Computed values

formula	space group	system	theory	result	measured
TaV7	I4/mmm	at 4 GPa	DFT-r2SCAN	change in volume -2.012 %	-
bismuth monotelluride	No. 225	-0.75% biaxial strain in the (001) plane	GFN1-xTB (tight binding)	volume 30.2 Å³/atom	unstrained BiTe (Fm-3m): volume = 33.85 Å³/atom (diffraction)